Compound, Space group, Case, Method, Remark, Result, measured
La6Ge2SeS3, "C2, #5", -, PET-OMAD-S (machine-learned potential), -, volume per atom 27.0 Å³ per atom, -
MgCeSn, "I4/mmm, #139", -, LDA+SOC, -, magnetic moment per atom 0.26 Bohr magnetons per atom, -
monoclinic GaTe, C2/m, +1.5% uniaxial strain along [010], rVV10, -, volume per atom 31.5 Å³ per atom, unstrained GaTe (C2/m): volume = 29.94 Å³/atom (diffraction)
BaTa2F6, "P-31m, #162", -, DFT-LDA, -, formation energy from the elements -2.90 eV/atom, -
Li2ThSnSe4, P2/m, -1% biaxial strain in the (001) plane, HSE, -, theoretical E_g 1.24 eV, -
Rb2CrF5, "P4/mmm, #123", (001) plane strained biaxially by +1.5%, HSE, -, highest Γ-point phonon frequency of the simulation cell 607.9 cm^-1; maximum local spin moment 2.563 μ_B; total energy per atom referenced to zero strain 1.156 meV per atom; mean in-plane stress σ_∥ (positive = tensile) 0.608 GPa, -
PbGeSn2S3Se, "Pm, #6", -, GGA-PBEsol, -, volume per atom 24.3 Å³ per atom, -
In, I4/mmm, -, HSE, -, DOS near E_F (about ±0.2 eV) 0.368 states/eV per atom; average band velocity magnitude at E_F 18.20 10⁵ m/s, -
WTi, "P4_2/mmc, #131", -, HSE, -, volume per atom 16.2 Å³ per atom, -
HgZn3SeTe3, "Pmm2, #25", "+3.38% shear, axes [100] and [010]", Stillinger-Weber (force field), -, lowest optical phonon frequency at Γ (imaginary shown as negative) 47.13 cm^-1, -
CuGaTeS, Cc, -, HSE12s, -, bulk modulus 62 GPa, -
Bi4Sb2S3, "P-3m1, #164", "(0001) biaxial strain, ε_∥ = +2.25%, ε_⊥ = 0", TASK, -, theoretical lowest direct bandgap 1.035 eV, -
Co2PdSn4, "R-3m, #166", -, r²SCAN+SOC, -, volume per atom 18.8 Å³ per atom, -
Zr2Pt2GeC, "R3m, #160", -, GGA-PBEsol, -, theoretical lowest direct bandgap 0.389 eV, -
HfNbC, "R3m, #160", with the lattice vectors of TiNbC, DFT-LDA, -, DOS near E_F (about ±0.2 eV) 0.616 states/eV per atom; average band velocity magnitude at E_F 4.065 10⁵ m/s, -
B11 TiAu, P4/nmm, -, PET-OMAD-S (machine-learned potential), -, formation energy from the elements -0.48 eV/atom, -
Ni2GaAl, P63/mmc, -, SCAN, -, theoretical E_g 0.00 eV, -
fluorite-type LuH2, Fm-3m, +3% shear strain between [001] and [110], rSCAN, -, DOS near E_F (about ±0.2 eV) 0.181 states/eV per atom; average band velocity magnitude at E_F 7.681 10⁵ m/s; total energy per atom referenced to zero strain 2.470 meV per atom; shear stress 2.555 GPa, -
CsRb2I3, "P-3m1, #164", -, HSE, -, theoretical lowest direct bandgap 4.799 eV, -
ZrGeC2, "P3m1, #156", -, PET-OMAD-S (machine-learned potential), -, elastic stiffness coefficient c44 28.68 GPa; Poisson's ratio (Hill) 0.352; polycrystalline P-wave velocity 6.209 km/s; v_t (polycrystal) 2.970 km/s; elastic Debye temperature θ_D 411.2 K, -
chalcopyrite zinc tin arsenide, "I-42d, #122", (001) plane strained biaxially by -1%, r²SCAN, without LO-TO splitting, highest-frequency Γ mode without LO–TO splitting 241 cm^-1, -
BePb3Sn2Te6, "C2/m, #12", -, PET-OMAD-S (machine-learned potential), -, lowest optical phonon frequency at Γ (imaginary shown as negative) -250.4 cm^-1, -
orthorhombic silicon diselenide, -, -, rev-vdW-DF2, -, volume per atom 27.6 Å³ per atom, volume = 28.28 Å³/atom (diffraction)
Te2O3F2, P-1, +1% biaxial strain in the (001) plane, PET-MAD-S 1.6+D3(BJ) (machine-learned potential), -, lowest optical phonon frequency at Γ (imaginary shown as negative) 76.30 cm^-1, -
W3V, "Cmcm, #63", with the lattice vectors of Nb3V, HSE, -, DOS near E_F (about ±0.2 eV) 0.355 states/eV per atom, -
Ca2LaO2, "R-3m, #166", -, DFT-LDA, -, DOS near E_F (about ±0.2 eV) 0.429 states/eV per atom, -
CsLi2F3, "I4/mmm, #139", -, HSE, -, theoretical E_g 9.26 eV, -
CoNi5, "P4/mmm, #123", uniaxially strained by +0.8% along [110], r²SCAN, without LO-TO splitting, highest-frequency Γ mode without LO–TO splitting 295 cm^-1, -
palladium (Pd), "Fm-3m, #225", -, GFN1-xTB (tight binding), -, volume per atom 15.8 Å³ per atom, volume = 14.75 Å³/atom (diffraction)
WTiSi2, "P2_1/m, #11", -, GGA-PBEsol, -, elastic Debye temperature θ_D 483.3 K, -
Sr2HfO3F2, "P4/nmm, #129", -, r²SCAN, -, formation energy from the elements -3.76 eV/atom, -
CrHfAs2, "P-3m1, #164", (0001) plane strained biaxially by +1%, r²SCAN, -, volume per atom 18.7 Å³ per atom, -